[vdW-DF-C09] IrNiSn₄ (101) surface (P4/mmm), film thickness 14.5 Å: work function = 4.21 eV
[HSE06] K2MgGeS4 (I-42m), (100) surface, 3.8 Å film: surface energy = 0.23 J/m²
[PBEsol] α-BiSeO₃Cl, Al_Se, on 1 of 4 sublattice sites (remark: doubtful): substitution energy = -2.08 eV
[LDA] SrTcO₃ (001) surface (C2/m), film thickness 8.2 Å: ionization potential = 4.34 eV
[r2SCAN+D3(BJ)] V₂CdBr₆ (C2/m): net moment = 0.67 μB per atom
[HSE06+D3(BJ)] Sb₂Se₃ (antimony selenide) (P2₁/c), sheet, N = 2 layers: ionization potential = 5.65 eV [observed: Sb2Se3 (orthorhombic, Pbnm setting, Pnma): ionisation energy = 5.13 eV ((100) face, XPS valence band edge and secondary electron cut-off)]
[HSE06] Ni2Mo3O8 (P63mc), neutral O vacancy (next to 3 Mo), 26-atom cell, from the pure elements: defect formation energy = 4.65 eV
[HSE06] InGa4Bi, (11-20) film, about 7 Å thick, with Zn for the outermost Ga: density of states within about 0.2 eV of the Fermi level = 0.430 states/eV per atom
[r²SCAN] Sc₃Hf₂ZrN₆ (C2/m): computed band gap = 0.00 eV
[r²SCAN] Au₂SiTe₄ (I4̄2m): density of states within about 0.2 eV of the Fermi level = 0.626 states/eV per atom
[r²SCAN] AgCuNiSn (010) surface (Ama2), film thickness 4.5 Å: mean distance to the nearest neighbour = 2.554 Å, distance between the film's outermost nuclei = 3.219 Å, shortest distance between two atoms = 2.524 Å
[BEEF-vdW] TaNi₆In (P4/mmm), V_Ni⁰ (next to 8 Ni and 4 Ta), pure-element reservoirs, 32-atom supercell (remark: doubtful: it includes the strain energy of another functional's geometry): defect formation energy = 1.94 eV
[HSE06] HgSbAs (112̄0) surface (P3m1), film thickness 9.9 Å: computed smallest direct gap = 0.748 eV
[PET-OMAD-S (machine-learned potential)] La₂ZnGe (Fm3̄m), Zn_La⁰, pure-element reservoirs, 32-atom supercell: defect formation energy = 1.05 eV
[HSE06] Fe₅Co₃ (100) surface (I4/mmm), film thickness 5.9 Å: density of states within about 0.2 eV of the Fermi level = 0.265 states/eV per atom, spin polarisation near the Fermi level = -25.92 %, largest spin moment on one atom = 3.292 μB
[PET-OMat-S (machine-learned potential)] BaSrHgSn (F-43m), neutral Hg-on-Ba antisite, 32-atom cell, from the pure elements: defect formation energy = 1.46 eV